{"compound": "NaCr₂S₄", "space_group": "P2/m, #10", "method": "DFT-r2SCAN", "magnetization M [μB/atom]": 0.72}
{"compound": "TlSe-type In₀.₅Ga₀.₅Se", "method": "DFT-r2SCAN", "magnetization M [μB/atom]": 0.00}
{"compound": "AgAlSiO₄", "space_group": "R3c, #161", "method": "PBE0", "magnetization M [μB/atom]": 0.00}
{"compound": "Mn₄Co₈Ga₃Ge", "space_group": "R-3m, #166", "method": "DFT-r2SCAN", "remark": "the magnetic order is undecided", "magnetization M [μB/atom]": 1.13}
{"compound": "DyCu₄Al₈", "space_group": "I4/mmm, #139", "method": "DFT-r2SCAN", "remark": "4f moments left out", "magnetization M [μB/atom]": 0.00}
{"compound": "Fe₃Co₇", "space_group": "P4/mmm, #123", "method": "DFT-r2SCAN", "magnetization M [μB/atom]": 2.18}
{"compound": "Ba₃FeO₅", "space_group": "Pnma, #62", "method": "DFT-HSE06", "magnetization M [μB/atom]": 0.00}
{"compound": "åkermanite-type Sr₂CoSi₂O₇", "method": "r2SCAN+U", "magnetization M [μB/atom]": 0.00, "measured": "saturation moment per atom 0.2917 μB (single crystal, in a saturating field, 2 K, high-field magnetization up to 32 T)"}
{"compound": "zircon (ZrSiO₄)", "method": "DFT-r2SCAN", "magnetization M [μB/atom]": 0.00}
{"compound": "Ga₂AlN₃", "space_group": "Imm2, #44", "method": "DFT-r2SCAN", "magnetization M [μB/atom]": 0.00}
{"compound": "marcasite-type RuAs₂", "method": "DFT-r2SCAN", "magnetization M [μB/atom]": 0.00}
{"compound": "KHCO3", "space_group": "P21/c", "method": "r2SCAN+rVV10", "magnetization M [μB/atom]": 0.00}
{"compound": "LaMg₂Ni₉", "space_group": "R-3m, #166", "method": "DFT-r2SCAN", "magnetization M [μB/atom]": 0.27}
{"compound": "ordered AuI₁.₅Br₀.₅", "space_group": "P-1, #2", "method": "r2SCAN+rVV10", "magnetization M [μB/atom]": 0.00}
{"compound": "Y₆Sb₅Te", "space_group": "C2/m, #12", "method": "DFT-r2SCAN", "magnetization M [μB/atom]": 0.00}
{"compound": "HgSbAs", "space_group": "I2₁2₁2₁, #24", "method": "rev-vdW-DF2", "magnetization M [μB/atom]": 0.00}